2H delafossite CuAlO2 / MGGAC / calculated largest Eg near the Fermi energy 2.276 eV / calculated HOMO-LUMO energy gap ΔEHL 2.276 eV
Ca5CoO6 (#12), F_{O} (site 2 of 2), 1/18 substitution / HSE06 (remark: doubtful) / calculated largest Eg near the Fermi energy 1.179 eV
In3Ga3Se5Te (P3m1) / HSE06+D3(BJ) / calculated largest Eg near the Fermi energy 1.085 eV / calculated HOMO-LUMO energy gap ΔEHL 1.085 eV
BaAgSF (#129) / DD-r2SCANH / calculated largest Eg near the Fermi energy 3.279 eV / calculated HOMO-LUMO energy gap ΔEHL 3.279 eV
Pb3O4 (#135), Se_{O} (site 2 of 2), 1/16 substitution / HSE06 / calculated largest Eg near the Fermi energy 2.055 eV / calculated HOMO-LUMO energy gap ΔEHL 2.055 eV [expt.: undoped Pb3O4 (red lead, P42/mbc): band gap = 2.14 eV]
Ca3V2O8 (#12), K_{Ca} (site 1 of 2), x_K = 8.33% / mBEEF / calculated largest Eg near the Fermi energy 3.725 eV / calculated HOMO-LUMO energy gap ΔEHL 0.000 eV [expt.: undoped Ca3V2O8 (R3c): band gap = 3.55 eV (powder, UV-vis diffuse reflectance)]
Ti3Si5C8 (#8) / mBEEF / calculated largest Eg near the Fermi energy 1.520 eV / calculated HOMO-LUMO energy gap ΔEHL 1.520 eV
ZrSn3SSe7 (P1) / HSE06+D3(BJ) / calculated largest Eg near the Fermi energy 0.435 eV / calculated HOMO-LUMO energy gap ΔEHL 0.435 eV